Simulation summary

Cu3SiO4 [I-42m] by r2SCAN+U+rVV10 -> cell volume per atom 10.9 Å³/atom
CuFe<sub>2</sub>GaTe<sub>4</sub> [#121] by r2SCAN+rVV10 -> cell volume per atom 27.1 Å³/atom
Zr<sub>2</sub>MnFe<sub>3</sub> [#166] by r2SCAN -> cell volume per atom 15.1 Å³/atom
LaNi2GaGe [P4/nmm], no spin by r2SCAN -> cell volume per atom 17.2 Å³/atom
CaLa<sub>2</sub>Bi<sub>2</sub> [#127] by r2SCAN -> cell volume per atom 34.3 Å³/atom
Au2GaAlS4 [I-4] by HSE06 -> cell volume per atom 21.1 Å³/atom
TlV<sub>4</sub>O<sub>8</sub> [#8] by r2SCAN+U -> cell volume per atom 11.4 Å³/atom
CoRu<sub>7</sub> [#187], NM calculation by r2SCAN -> cell volume per atom 13.1 Å³/atom
arsenopyrite (FeAsS) by r2SCANh -> cell volume per atom 14.1 Å³/atom; vs expt.: volume 14.62 Å³/atom (diffraction)
(NH<sub>4</sub>)<sub>4</sub>(CO<sub>3</sub>)(HCO<sub>3</sub>)<sub>2</sub>·H<sub>2</sub>O [#42] by r2SCAN+rVV10 -> cell volume per atom 7.7 Å³/atom; vs expt.: volume 8.10 Å³/atom (diffraction)
Ga<sub>2</sub>GeO<sub>5</sub> [#14] by r2SCAN+rVV10 -> cell volume per atom 12.1 Å³/atom
Sc<sub>3</sub>Co<sub>8</sub>Sn [#156], NM calculation by r2SCAN -> cell volume per atom 13.0 Å³/atom
Na3Au3Sb2 [R-3m] by r2SCAN+rVV10 -> cell volume per atom 24.5 Å³/atom
Ti<sub>2</sub>SnO<sub>6</sub> [#12] by r2SCAN -> cell volume per atom 11.5 Å³/atom
CsBa<sub>2</sub>Ga<sub>2</sub>F<sub>11</sub> [#139] by r2SCAN -> cell volume per atom 17.1 Å³/atom
Mn<sub>5</sub>As<sub>4</sub> [#36] by r2SCAN -> cell volume per atom 17.3 Å³/atom
O'3-NaNiO<sub>2</sub> by HSE06 -> cell volume per atom 9.8 Å³/atom; vs expt.: volume 9.98 Å³/atom (diffraction)
Mn<sub>3</sub>GeO<sub>6</sub> [#146] by r2SCAN+U -> cell volume per atom 10.4 Å³/atom
BaMg<sub>2</sub>Cu<sub>2</sub> [#12] by r2SCAN -> cell volume per atom 24.7 Å³/atom
LiCaPO4 [Cmcm] by r2SCAN -> cell volume per atom 11.7 Å³/atom; vs expt.: LiCaPO4 (P31c): volume 11.63 Å³/atom (diffraction)
Na<sub>3</sub>AsS<sub>4</sub> [#114] by r2SCAN+rVV10 -> cell volume per atom 21.5 Å³/atom
La3NiGe2 [Pnma] by r2SCAN -> cell volume per atom 26.3 Å³/atom
Ta3Mn7FeAl [P3m1] by r2SCAN -> cell volume per atom 14.0 Å³/atom
CaNiGe3 [I4mm] by r2SCAN -> cell volume per atom 18.1 Å³/atom